Simulation summary

tetragonal thallium monoselenide by PBE0 → formation energy per atom -0.35 eV per atom [lab value: formation enthalpy = -61 kJ/mol (α, 298.15 K, electrochemical cell)]
laurite (ruthenium disulfide) by PBEsol → formation energy per atom -0.71 eV per atom [lab value: formation enthalpy = -206 kJ/mol (298 K)]
YAG (YAG) by B3LYP → formation energy per atom -3.65 eV per atom [lab value: formation enthalpy = -7177 kJ/mol (298 K, calorimetry)]
ferruccite (sodium fluoroborate) by r2SCANh → formation energy per atom -3.22 eV per atom [lab value: formation enthalpy = -1844.7 kJ/mol, or -3.1865 eV/atom (298 K)]
monoclinic bismuth(III) oxide by PBE+D3 → formation energy per atom -1.27 eV per atom [lab value: formation enthalpy = -573.9 kJ/mol]
rhombohedral cesium germanium tribromide (R3m, rhombohedral) by LDA → formation energy per atom -1.13 eV per atom
sanbornite (barium disilicate) by r2SCAN+D3 → formation energy per atom -3.21 eV per atom [lab value: formation enthalpy = -609 kcal/mol (298 K)]
MoOCl2 (C2/m) by r2SCAN+D3 → formation energy per atom -1.54 eV per atom [lab value: formation enthalpy = -126 kcal/mol, or -1.37 eV/atom (298 K)]